DFT results

[r2SCAN+U] Sr2FeTaO6 (P2_1/c), (111) surface plane: surface energy = 1.32 J/m²
[r2SCAN] Li2Cu3Zn (R-3m), (10-17) surface plane: surface energy = 1.22 J/m²
[r2SCAN] half-Heusler titanium cobalt antimonide (F-43m), (110) surface plane, no spin: ionization potential = 4.42 eV
[r2SCAN+rVV10] defect chalcopyrite zinc gallium telluride: bulk modulus = 37 GPa [experimental value: ZnGa2Te4 (alloy, I-42m): bulk modulus = 39.8 GPa (295 K, diamond-anvil X-ray diffraction to 12.1 GPa)]
[r2SCAN+rVV10] Cu2CdSnSe3S (Cm): calculated band gap = 0.06 eV
[RPBE] RbSnTe3 (P-1), (100) surface plane (remark: relaxed again to a b axis 15% longer than its try's): adsorption energy of H by RPBE = 0.68 eV
[HSE06] HgCd3Se4 (P-43m): complexity factor of the holes in HSE06 = 1.8, hole mass in HSE06, in the lightest direction = 0.67 mₑ, hole mass in HSE06, in the heaviest direction = 0.67 mₑ, least vertical distance from the holes' band to the next, near its edge, in HSE06 = 0.00 eV, assured complexity factor of the holes in HSE06 = 1.8, assured density-of-states mass of the holes in HSE06 = 1.00 mₑ
[r2SCAN] Nb3AlC2 (P6_3/mmc), (0001) surface plane: surface energy = 2.44 J/m²